Simulation summary

formula & symmetry & system & experiment & functional & remark & result \\
\hline
rhombohedral ruthenium nickel germanide (RuNiGe$_4$) & R$\bar{3}$m, No. 166 & neutral missing Ru atom, relative to the pure elements, supercell of 24 atoms & - & r²SCAN & doubtful: it includes the strain energy of another functional's geometry & formation energy E$_f$ 0.96 eV \\
trigonal tellurium & P3$_2$21, No. 154 & (10$\bar{1}$1)-oriented surface, 8.5 Å thick film & - & revPBE & doubtful: it includes the strain energy of another functional's geometry & surface formation energy 0.14 J m-2 \\
orthorhombic palladium monosilicide & - & (100)-oriented surface, 11.2 Å thick film & - & GGA-PBEsol & doubtful: it includes the strain energy of another functional's geometry & surface formation energy 1.80 J m-2 \\
monoclinic palladium antimonide (Pd$_3$Sb$_4$) & C2/m, No. 12 & - & - & GGA-PBEsol & - & average distance from Pd to its 8 nearest neighbors 2.808 angstrom \\
trigonal magnesium zinc oxide (MgZnO$_2$) & P3m1, No. 156 & (11$\bar{2}$0)-oriented surface, 9.9 Å thick film & - & GGA-PBE & - & E$_{vac}$ − E$_{CBM}$ 3.73 eV \\
hexagonal Ni-Fe compound NiFe & P$\bar{6}$m2, No. 187 & (11$\bar{2}$0)-oriented surface, 5.0 Å thick film & - & MACE-MPA-0 (machine-learned potential) & - & surface formation energy 2.39 J m-2 \\
Sn4Si3Ge5 & Cm & - & - & r²SCAN & - & N(E) within ~0.4 eV of E$_F$ 0.042 states/eV per atom \\
monoclinic IrCoGeSi & P2$_1$, No. 4 & (100)-oriented surface, 4.6 Å thick film & - & optB88-vdW & - & N(E) within ~0.2 eV of E$_F$ 0.587 states/eV per atom \\
α-cristobalite silicon dioxide & - & B replacing Si, 1 in every 8 substituted & undoped SiO2 (quartz, P3121): band gap = 9.0 eV (approximate) & GGA-PBEsol & - & calculated widest DOS gap near the Fermi level E$_F$ 5.369 eV; calculated gap between the highest occupied and lowest unoccupied levels 0.174 eV \\
monoclinic Ge$_3$Si$_2$C & Cm, No. 8 & neutral missing Si atom (next to 2 C), 36 atoms/cell & - & GGA-PBEsol & - & largest displacement magnitude among host-lattice atoms 0.508 angstrom \\
marcasite-type OsAs$_2$ & - & at a (010) biaxial strain of +0.5% & unstrained OsAs2 (C18, Pnnm): band gap = 0.9 eV & HSE06 & - & calculated widest DOS gap near the Fermi level E$_F$ 1.297 eV; calculated gap between the highest occupied and lowest unoccupied levels 1.297 eV \\
orthorhombic La-Au compound LaAu & Cmcm, No. 63 & (010)-oriented surface, 5.7 Å thick film & - & r²SCAN & - & N(E) within ~0.2 eV of E$_F$ 1.160 states/eV per atom \\
ZrTiSi4 & F222 & - & - & SevenNet-0 (machine-learned potential) & - & cell volume per atom 15.4 Å³/atom \\
boron nitride & - & Si replacing B in a sheet, 6.25% Si doping & - & r²SCAN & doubtful & E$_{vac}$ − E$_{CBM}$ 2.38 eV \\
wurtzite cadmium selenide & - & neutral F at an interstitial site, 36 atoms/cell & - & GGA-PBEsol & - & largest displacement magnitude among host-lattice atoms 0.288 angstrom \\
trigonal GeSi$_4$C & P3m1, No. 156 & - & - & SCAN & - & N(E) within ~0.4 eV of E$_F$ 0.099 states/eV per atom \\
hexagonal yttrium mononitride & P6$_3$/mmc, No. 194 & neutral missing Y atom, 48 atoms/cell & - & r2SCAN+D3(BJ)-ATM & doubtful: the moment doesn't fit the electron count, so bands are partly filled on this k-mesh & cell spin magnetic moment 2.717 μ_B; largest single-site spin moment (m$_{max}$) 0.247 μ_B \\
Y$_4$C$_4$IBr$_3$ & - & two-dimensional crystal & - & revPBE & doubtful & N(E) within ~0.4 eV of E$_F$ 0.235 states/eV per atom \\
trigonal magnesium zinc sulfide (MgZn$_2$S$_3$) & P3m1, No. 156 & Se replacing S (site 5 of 6), 1 in every 24 substituted & - & GGA-PBEsol & - & length of lattice vector a 3.855 angstrom; c lattice constant 19.02 angstrom; ⟨d⟩ from the doped site to its 4 NNs 2.464 angstrom; atomic volume change ΔΩ/Ω$_0$ 0.617 % \\
L12 TaCo3 & Pm-3m & Nb substituting for Ta, 1 in 8 & - & r²SCAN & - & ΔE$_{sub}$ 0.31 eV \\
tetragonal nickel cobalt sulfide & I4$_1$/amd, No. 141 & Pd replacing Co, 1 in every 8 substituted & - & PET-OMat-S (machine-learned potential) & - & ΔE$_{sub}$ 0.59 eV \\
tetragonal CsBrF & I4/mmm, No. 139 & (110)-oriented surface, 6.1 Å thick film & - & HSE06@PBE & - & calculated electronic band gap 4.00 eV \\
orthorhombic manganese cobalt phosphide (MnCoP) & Pnma, No. 62 & - & saturation moment per atom = 1.01 μB (powder, magnetization) & GGA-PBE & - & magnetic moment 0.99 Bohr magnetons per atom \\
rhombohedral lithium magnesium mercury germanide (Li$_4$MgHg$_2$Ge) & R3m, No. 160 & - & - & PET-MAD-S 1.6 (machine-learned potential) & - & lowest optical phonon frequency at Γ (imaginary shown as negative) 43.42 cm-1 \\
CsKH2F4 & I422 & - & - & GGA-PBE & - & average high-frequency dielectric constant 2.022; directionally averaged long-wavelength refractive index 1.422; optical birefringence (extraordinary minus ordinary) -0.013 \\
tetragonal GeSc$_2$Te$_4$ & I$\bar{4}$m2, No. 119 & - & - & r²SCAN & - & length of lattice vector a 5.911 angstrom; c lattice constant 11.71 angstrom \\
Zr2SSe2Te & - & sheet & - & r2SCAN+rVV10 & - & E$_{vac}$ − E$_{CBM}$ 5.02 eV \\
C54-titanium disilicide & - & (010)-oriented surface, 4.1 Å thick film & - & GGA-PBEsol & doubtful: it includes the strain energy of another functional's geometry & surface formation energy 2.17 J m-2 \\
WSSe & - & two-dimensional crystal & - & PW91 & - & calculated widest DOS gap near the Fermi level E$_F$ 1.687 eV; calculated gap between the highest occupied and lowest unoccupied levels 1.687 eV \\
BaCP2 & R-3m & (10-10) surface, 9.0 Å film & - & GGA-PBE & - & valence band maximum below the vacuum level 4.24 eV \\
wurtzite lithium chloride & - & (10$\bar{1}$0)-oriented surface, 10.2 Å thick film & - & LDA & - & valence band maximum below the vacuum level 7.69 eV \\
rhombohedral SnSb$_2$S$_2$Te$_2$ & R3m, No. 160 & neutral Sb antisite on the Te site (3-fold site), relative to the pure elements, supercell of 28 atoms & - & PET-MAD-S 1.6 (machine-learned potential) & doubtful: it includes the strain energy of another functional's geometry & formation energy E$_f$ 0.08 eV \\